Simulation summary

InNaO (P4/mmm); SevenNet-l3i5 (machine-learned potential); mean atomic volume 16.5 Å³ per atom
CdZnO₂ (No. 115); DFT-PBEsol (remark: without LO-TO splitting); highest-frequency Γ mode without LO–TO splitting 495 cm⁻¹
Ga₅As₄Sb (No. 8); DFT-PBEsol; ⟨d_NN⟩ 2.479 Å; unit cell dimension a 13.54 Å; b-axis lattice constant 4.088 Å; length of lattice vector c 10.00 Å; ∠(a, c) of the conventional cell 119.5 °; mean Ga-site bond distance (CN = 4) 2.502 Å
SbAlP₂ (No. 160); SCAN (remark: doubtful); DOS near E_F (about ±0.2 eV) 0.072 states/eV per atom
AlBAsSb (No. 160); PBE+D3(BJ); DOS near E_F (about ±0.2 eV) 0.197 states/eV per atom; average v_F 4.076 10⁵ m/s
CrSi2 (I4/mmm); r2SCAN+rVV10; Voigt–Reuss–Hill shear modulus 193.2 GPa; VRH Young's modulus 448.5 GPa; relative energy E_rel (reference: P6422 structure) -20.24 meV atom⁻¹; ν_VRH 0.161; polycrystalline longitudinal sound velocity 9.611 km s⁻¹; isotropic aggregate V_S 6.112 km s⁻¹ [experiment: CrSi2 (P6222): shear modulus = 147 GPa, Young's modulus = 347 GPa, Poisson's ratio = 0.16 (single crystal)]
MnCoB2 (Pmn21); revPBE (remark: doubtful: it includes the strain energy of another functional's geometry); formation enthalpy -0.37 eV/atom
NbTiAl10 (P312); vdW-DF-cx; mean atomic volume 16.1 Å³ per atom
Pb₃SnO (No. 221); MACE-MPA-0 (machine-learned potential); minimum optical phonon frequency ω_min at the Γ point (imaginary modes negative) -53.27 cm⁻¹
MgCdF₄ (No. 65), +3% biaxial strain in the (010) plane; DFT-PBEsol; ΔE vs. the undeformed cell 15.26 meV atom⁻¹; mean in-plane stress (negative in compression) 6.254 GPa
Cu₆InSn (No. 123); DFT (LDA) (remark: doubtful); DOS near E_F (about ±0.2 eV) 0.327 states/eV per atom
Ta4NbTiC4 (C2/m); PET-OMat-S (machine-learned potential); Voigt–Reuss–Hill shear modulus 133.3 GPa; VRH Young's modulus 338.4 GPa; ν_VRH 0.270; polycrystalline longitudinal sound velocity 5.961 km s⁻¹; isotropic aggregate V_S 3.349 km s⁻¹; Debye temperature derived from elastic moduli 474.9 K
RbLuTi₂O₆ (No. 38); DFT-PBE; calculated energy band gap 2.49 eV
NaCl-type KH; DFT-PBE; average ε_∞ 2.723; n_∞ (orientational average) 1.650; optical birefringence (extraordinary minus ordinary) 0.000 [experiment: refractive index = 1.453 (cubic, at 589 nm)]
Zr₅C₂P₃ (No. 166); DFT-PBEsol; mean atomic volume 15.8 Å³ per atom
α-SnO, +2% biaxial strain in the (001) plane, other dimensions held; r2SCAN+D3(BJ); ⟨d_NN⟩ 2.242 Å; shortest O–neighbor distance in the first coordination shell 2.242 Å; first-shell O bond distance (max.) 2.242 Å
Nb₂CN (No. 156); r2SCAN+rVV10; calculated energy band gap 0.00 eV
Pd₃Hg (No. 139); PET-OMat-S (machine-learned potential); formation enthalpy -0.13 eV/atom
Cu₃CoF₆ (No. 14); DFT-r2SCAN; largest on-site spin moment 0.970 Bohr magnetons
fcc Ti; AM05; incompressibility 118 GPa [experiment: Ti (P63/mmc): bulk modulus = 108 GPa (polycrystal, 293 K)]
TiNb₄Ru₅ (No. 123); DFT (LDA); formation enthalpy -0.30 eV/atom
Al3Ga5N8 (Pmm2); rev-vdW-DF2; calculated density 5.170 g/cm^3; ⟨d_NN⟩ 1.897 Å; unit cell dimension a 4.576 Å; b-axis lattice constant 6.626 Å; length of lattice vector c 5.738 Å; mean Ga-site bond distance (CN = 3) 1.933 Å
Pb2SiSe4 (P21/c), +3% uniaxial strain along [001]; DFT-r2SCAN; unit cell dimension a 8.570 Å; b-axis lattice constant 7.255 Å; length of lattice vector c 14.24 Å; calculated density 5.970 g/cm^3; ⟨d_NN⟩ 2.460 Å; shortest Se–neighbor distance in the first coordination shell 2.272 Å [experiment: Pb2SiSe4 (P21/c): a = 8.567, b = 7.074, c = 13.616 Å (diffraction, on the paper's own axes)]
matlockite (PbFCl) (No. 129); revPBE (remark: doubtful); reciprocal of the direction-averaged inverse hole effective mass 0.961 m₀